Calculated properties

Compound & Space group & Case & Theory & Remark & Result & expt. \\
\hline
Mg$_{2}$CaBa & P4/mmm & at the lattice parameters of BaSrMg$_{2}$ & r²SCAN & - & density of states within about 0.2 eV of the Fermi level 0.932 states/eV per atom; mean Fermi velocity 4.022 10⁵ m/s & - \\
MnCa$_{2}$O$_{2}$Cl$_{2}$ & I4/mmm & - & rVV10 & - & net magnetic moment 0.53 μB per atom & - \\
B$_{2}$NP & I$\bar{4}$2d & - & r²SCAN & - & hole mass (harmonic mean over directions) 0.817 m_e & - \\
CoCu$_{2}$Ba$_{2}$O$_{2}$Se$_{2}$ & I4/mmm & - & PET-OMat-S (machine-learned potential) & doubtful: it relaxed to a cell whose proportions differ from the given one's by over 8% & shear modulus (Hill average) 21.88 GPa; Young's modulus (Hill average) 59.49 GPa; elastic constant C11 125.7 GPa; elastic constant C12 61.07 GPa; elastic constant C13 49.01 GPa; elastic constant C33 84.46 GPa & - \\
Al$_{2}$GaN$_{3}$ & I$\bar{4}$m2 & - & RS-DDH & - & theoretical smallest direct gap 4.931 eV & Al2GaN3 (alloy, P63mc): band gap = 4.87 eV (film, optical transmittance and reflectance) \\
Ga$_{2}$In$_{2}$PSb$_{3}$ & Cm & under an applied pressure of 3 GPa & r²SCAN & - & longest distance from Ga to its first shell of neighbours 2.640 Å; change in volume -4.865 % & - \\
CaAgTeI & R-3m & - & vdW-DF3-opt1 & - & hole mass (harmonic mean over directions) 0.495 m_e & - \\
Li$_{3}$H$_{3}$I$_{2}$ClBr$_{3}$ & Cm & - & PBEsol & - & static dielectric constant 6.2 & - \\
TaZrVN3 & P3 & - & PET-OMat-S (machine-learned potential) & - & bulk modulus 243 GPa & - \\
thorianite (thorium dioxide) & - & -0.75% uniaxial strain parallel to [111] & PBEsol & - & energy relative to the unstrained cell 0.592 meV/atom; uniaxial stress, positive in tension -1.610 GPa & - \\
Mg$_{5}$S$_{3}$Se$_{2}$ & Cm & (001) biaxial strain, ε = -2.4% & PBEsol & without LO-TO splitting & highest zone-center phonon frequency 373 cm⁻¹ & - \\
Pb$_{2}$HgMgAs$_{3}$P & P1 & - & HISS & - & volume 28.1 Å³ per atom & - \\